MS-PBEl run on trigonal Nb₂C [P3̄m1], Zr-for-Nb substitution, 1 in 18 (remark: doubtful: it includes the strain energy of another functional's geometry) finished: substitution energy = 0.01 eV
TASK run on tetragonal DyAgSb₂ [P4/nmm] finished: magnetic moment = 1.21 μB/atom [measured: saturation moment per atom = 2.525 μB (in a saturating field, in the basal plane, 2 K, magnetisation)]
r2SCAN+rVV10 run on tetragonal Ta₂Nb₂Mn [I4/mmm] finished: average volume per atom = 16.3 Å^3/atom
optB88-vdW run on rhombohedral AuAlS₂ [R3̄m], (112̄0) surface plane, 12.3 Å film finished: CBM depth below vacuum = 4.27 eV
r2SCAN+D3(BJ) run on orthorhombic ordered InP₀.₂As₀.₈ [Imm2], (100) surface plane, 8.5 Å film (remark: doubtful: it includes the strain energy of another functional's geometry) finished: surface formation energy = 0.71 J/m²
r²SCAN run on cubic TaFe [Pm3̄m] finished: D(E) averaged from about 0.4 eV below to about 0.4 eV above EF = 0.688 states/eV per atom, spin polarization ratio near the Fermi energy = 51.51 %, maximum atom-resolved spin moment = 1.578 μB
r²SCAN run on tetragonal Fe₆CoSi [P4/mmm], neutral antisite Fe on the Co sublattice, 32-atom cell, from the pure elements finished: E_form = 0.33 eV
SCAN+rVV10 run on tetragonal Hf₈Sn [I4/mmm] (remark: doubtful: it includes the strain energy of another functional's geometry) finished: E_form = -0.13 eV/atom
HSE06 run on tetragonal K₃Cu₂F₇ [I4/mmm], neutral vacant K site (12-fold site), 24-atom cell finished: D(E) averaged from about 0.4 eV below to about 0.4 eV above EF = 0.047 states/eV per atom, spin polarization ratio near the Fermi energy = -99.98 %, total magnetization of the cell = 5 μB, maximum atom-resolved spin moment = 0.982 μB
SevenNet-l3i5+D3(BJ) (machine-learned potential) run on monoclinic Ca₂Ti₃O₈ [C2/m], (110) surface plane, 10.4 Å film finished: surface formation energy = 1.11 J/m²
r²SCAN run on hexagonal ZrPtSi [P6₃mc], (101̄0) surface plane, 10.9 Å film (remark: doubtful: the cells may differ in a second way, such as a distortion that only some of them made, so their differences needn't come from the stated change) finished: surface formation energy = 1.97 J/m²
r²SCAN run on orthorhombic Rh₂AgZn₃ [Cmmm], (010) surface plane, 19.0 Å film finished: electron work function = 4.74 eV